HSE03 run on TiSi2O6 in C2 finished: computed direct gap Eg,dir = 5.611 eV
TPSS run on GeSiO4 in Imm2 finished: cell volume per atom = 19.4 Å^3/atom
CHGNet 0.3.0 (machine-learned potential) run on VH2 in Fm-3m, on the lattice of TiH2 (remark: without LO-TO splitting) finished: highest optical phonon frequency at Γ = 460 cm^-1
PBE run on HfWSi4 in C2/m finished: cell volume per atom = 15.0 Å^3/atom
rev-vdW-DF2 run on W2Mo2STe7 in Pm finished: cell volume per atom = 24.6 Å^3/atom
PBEsol run on KLiMn3O6 in C2, at 4 gigapascals finished: unit cell dimension a = 5.310 Å, unit-cell parameter b = 8.364 Å, c lattice constant = 5.658 Å, volumetric mass density = 4.204 g/cm³, average nearest-neighbor distance = 1.949 Å, shortest O–neighbor distance in the first coordination shell = 1.857 Å
PBE+D4 run on rock-salt InP in Fm-3m finished: electronic density of states near the Fermi level (within about 0.4 eV) = 0.458 states/eV per atom, arithmetic mean of the Voigt and Reuss shear moduli = 41.51 GPa, VRH-averaged elastic modulus E = 106.7 GPa, polycrystalline Poisson's ratio ν (Hill average) = 0.285, vL (polycrystal) = 4.850 km/s, transverse acoustic velocity vT in polycrystalline form = 2.658 km/s [experiment: InP (F-43m): shear modulus = 34 GPa, Young's modulus = 86 GPa, Poisson's ratio = 0.36; InP (zincblende, F-43m): longitudinal speed of sound = 5.13 km/s (300 K), transverse speed of sound = 3.103 km/s (300 K, one of two shear modes)]
HSE06@PBE run on AlBAs2 in I212121, -3% uniaxial strain along [001] finished: computed direct gap Eg,dir = 1.209 eV
PET-OMAD-S (machine-learned potential) run on WMoSi2C4 in P3m1, under biaxial strain of -1% in the (0001) plane finished: cell volume per atom = 11.3 Å^3/atom
r2SCAN run on PbSi2CGe2 in Cm (remark: doubtful) finished: electronic density of states near the Fermi level (within about 0.2 eV) = 0.307 states/eV per atom
PBE run on ordered GeS0.25Se1.75 in C2 finished: orientationally averaged effective hole mass (harmonic average) = 0.531 m_0
PET-OMat-S (machine-learned potential) run on PtGeSeTe in P4/mmm finished: ΔEf = -0.14 eV atom⁻¹
optB88-vdW run on TiO2(B) in C2/m, +2.4% biaxial strain in the (010) plane finished: cell volume per atom = 12.5 Å^3/atom [experiment: unstrained TiO2 (P42/mnm): volume = 10.38 Å³/atom (diffraction)]
PBEsol run on AlCo3 in Pm-3m finished: computed E_gap = 0.00 eV
MACE-MPA-0 (machine-learned potential) run on inverse Heusler Mn2CoAl, under biaxial strain of +2.4% in the (001) plane, other dimensions fixed finished: minimum optical phonon frequency ω_min at the Γ point (imaginary modes negative) = 157.4 cm^-1
LDA run on B2 VRu, under biaxial strain of +2% in the (001) plane finished: volumetric mass density = 9.684 g/cm³, average nearest-neighbor distance = 2.569 Å, shortest Ru–neighbor distance in the first coordination shell = 2.569 Å, distance from ruthenium to the furthest atom in its first coordination sphere = 2.569 Å, out-of-plane strain normal to (001) = -2.506 %
LDA run on PbCd5S2Se4 in Cm, uniaxial strain ε = +0.75% along [010] (remark: doubtful) finished: orientationally averaged effective hole mass (harmonic average) = 0.865 m_0
PBE run on In2S2Te in I4/mmm finished: computed E_gap = 0.00 eV
LDA run on CaCd2 in Imma, on the lattice of CaZn2 finished: computed E_gap = 0.00 eV
r2SCAN run on CSi3 in P3m1 finished: electronic density of states near the Fermi level (within about 0.2 eV) = 0.182 states/eV per atom, Fermi-surface average of vF = 5.007 10⁵ m/s
PBE run on HfZr2N3 in P2/m finished: unit cell dimension a = 5.614 Å, unit-cell parameter b = 3.233 Å, c lattice constant = 7.939 Å, volumetric mass density = 9.287 g/cm³, average nearest-neighbor distance = 2.274 Å, cell angle beta (conventional cell) = 90.09 degrees
PBE+D3(BJ) run on α-LiH2N in I-4, under +2.25% shear between [001] and [110] (remark: doubtful) finished: orientationally averaged effective hole mass (harmonic average) = 4.149 m_0
rev-vdW-DF2 run on BN in Fmm2 finished: unit cell dimension a = 2.512 Å, unit-cell parameter b = 6.558 Å, c lattice constant = 4.344 Å, volumetric mass density = 2.303 g/cm³, average nearest-neighbor distance = 1.449 Å, shortest N–neighbor distance in the first coordination shell = 1.449 Å [experiment: BN (cubic (zincblende), F-43m): density = 3.5 g/cm³ (X-ray lattice constant)]
PBEsol run on TiNbSi4 in Amm2 finished: cell volume per atom = 14.3 Å^3/atom
HSE06@PBE run on InGa3N4 in P-4m2, +1.2% biaxial strain in the (001) plane finished: computed E_gap = 2.00 eV [experiment: In0.25Ga0.75N (alloy, wurtzite, P63mc): band gap = 2.71 eV (film, spectroscopic ellipsometry)]
r2SCAN+rVV10 run on AlSb in F-43m, -3% biaxial strain in the (001) plane finished: orientationally averaged effective hole mass (harmonic average) = 0.204 m_0, ΔE vs. the undeformed cell = 15.39 meV atom⁻¹, average in-plane normal stress (+ tensile, − compressive) = -2.903 GPa [experiment: unstrained AlSb (zincblende, F-43m): hole mass = 0.4 m_e (300 K)]
PBEsol run on ordered MoSe1.75S0.25, isolated sheet finished: unit cell dimension a = 6.503 Å, average nearest-neighbor distance = 2.473 Å, thickness between the outermost atoms = 3.374 Å
WC run on Sr2BiTaO6 in Amm2, under biaxial strain of -1% in the (010) plane finished: cell volume per atom = 16.6 Å^3/atom
PBE+D3(BJ) run on Au2CdSiSe4 in I-4 finished: cell volume per atom = 25.2 Å^3/atom
GW (G0W0 from PBEsol) run on ordered Mg0.5Hg0.5S in R3m finished: computed E_gap = 1.46 eV
PBEsol run on Ga2AlN3 in P6_3mc, under +1.12% shear between [0001] and [11-20] (remark: without LO-TO splitting) finished: highest optical phonon frequency at Γ = 801 cm^-1
LDA run on VSSe, isolated sheet finished: computed E_gap = 0.00 eV